As measured, unstrained Ni3S4 (Fd-3m) has a volume of 15.10 Å³/atom (diffraction). At the r2SCAN meta-GGA level, spinel trinickel tetrasulfide (uniaxially strained by +1.5% along [111]) shows a cell volume per atom of 14.9 Å³/atom.
According to SCAN, AsGa3N2Sb2 (space group Cm, no. 8) has a N(E) within ~0.2 eV of EF of 0.196 states/eV per atom.
According to GGA-PBE, Rb3Ge3Br2ClI6 (space group Cm, no. 8) ((001)-plane biaxial strain: +1.5%, cell clamped out of plane) has a hole effective mass (harmonic mean over directions) of 0.062 m₀.
According to MACE-MPA-0 (machine-learned potential), NaBiSn2O6 (space group P4mm) (at 3 GPa) has a cell volume per atom of 13.7 Å³/atom.
In the lab, TaN (phase not stated) shows a bulk modulus of 288 GPa. At the GGA-PBE level, tantalum(III) nitride (space group P63/mmc, no. 194) shows a bulk modulus K of 337 GPa.
According to MACE-MPA-0 (machine-learned potential), BaPbRu2O6 (space group I-42m, no. 121) (remark: without LO-TO splitting) has a highest phonon wavenumber at q = 0 (without LO–TO splitting) of 539 cm^-1.
At the GGA-PBEsol level, Bi2RuFeO6 (space group R3) (+1% biaxial strain in the (0001) plane, other dimensions held) shows a N(E) within ~0.2 eV of EF of 0.689 states/eV per atom, a spin polarisation near the Fermi level of 22.13 %, a max. atomic spin moment ms of 3.624 μB, a strain energy Es of 2.658 meV atom⁻¹ and a direction-averaged in-plane stress σip (positive for tension) of 3.886 GPa.
At the GGA-PBE level, PtNi3Si4 (space group Pm, no. 6) shows a cell volume per atom of 13.0 Å³/atom.